Calculated properties

| Crystal | Space group | System | Functional | Remark | Result | lab value |
|---|---|---|---|---|---|---|
| PtRb2 | Fm-3m, no. 225 | - | HSE06 | - | calculated lowest direct band-gap energy E_dir 2.361 eV | - |
| Al4PAs2Sb | R3m | +2% uniaxial strain along [0001] | PET-MAD-S 1.6 (machine-learned potential) | - | V/N 24.1 Å^3/atom | - |
| SnAlPd | F-43m, no. 216 | - | PBEsol | - | heat of formation -0.52 eV per atom | - |
| ZnIrBa2O6 | Fm-3m, no. 225 | - | HSE06 | not the ground state | net magnetization 0.30 Bohr magnetons per atom | - |
| N | C2/c, no. 15 | at 2 GPa | rVV10 | without LO-TO splitting | highest-frequency Γ mode without LO–TO splitting 2322 1/cm | N2 (Pa-3) at ambient pressure: highest zone-centre phonon = 2328 cm⁻¹ (Raman) |
| Ga2In2Ba | I4/mmm, no. 139 | +2.4% biaxial strain in the (110) plane | r2SCAN | - | cell length a 4.812 Å; c 11.57 Å; density ρ 6.282 g/cc; ⟨dNN⟩ 2.912 Å; shortest center-to-vertex distance in the Ba coordination polyhedron 3.582 Å; distance from Ba to its farthest first-shell neighbor 3.763 Å | - |
| MgTl2Te4 | R-3m | - | r2SCAN+D3(BJ) | - | lowest zone-centre optic mode frequency (negative when imaginary) 17.03 1/cm | - |
| MnSnBa2O6 | Fm-3m, no. 225 | - | HSE06 | not the ground state | net magnetization 0.30 Bohr magnetons per atom | - |
| Zr2TiAu | P4/mmm | - | HISS | - | elastic Debye temperature θD 323.5 K | - |
| β-InSe | - | -0.5% uniaxial strain along [11-20] | LDA | - | V/N 28.4 Å^3/atom | - |
| InZn2AgS4 | I-42m, no. 121 | - | PBEsol+D3(BJ) | without LO-TO splitting | highest-frequency Γ mode without LO–TO splitting 347 1/cm | - |
| Ti2Si3C5 | I-4m2, no. 119 | - | r2SCAN | - | cell length a 3.157 Å; c 22.91 Å; density ρ 3.491 g/cc; ⟨dNN⟩ 1.932 Å | - |
| V4TiZr3Ge4 | I4mm, no. 107 | - | PET-MAD-S 1.6 (machine-learned potential) | - | lowest zone-centre optic mode frequency (negative when imaginary) 103.1 1/cm | - |
| Ag2LaPtGa | I4mm | - | PET-MAD-S 1.6 (machine-learned potential) | - | heat of formation -0.60 eV per atom | - |
| Bi2AgAu3 | I4/mmm, no. 139 | - | r2SCAN | - | lowest zone-centre optic mode frequency (negative when imaginary) 15.85 1/cm | - |
| Al6Ga3ZrHf2 | Fmmm, no. 69 | - | MS-PBEl | - | density of states N(E) averaged over approximately EF ± 0.4 eV 0.311 states/eV per atom; excess enthalpy over a mechanical mixture of I4/mmm HfGaAl2 and I4/mmm ZrGaAl2 -0.49 meV atom⁻¹ | - |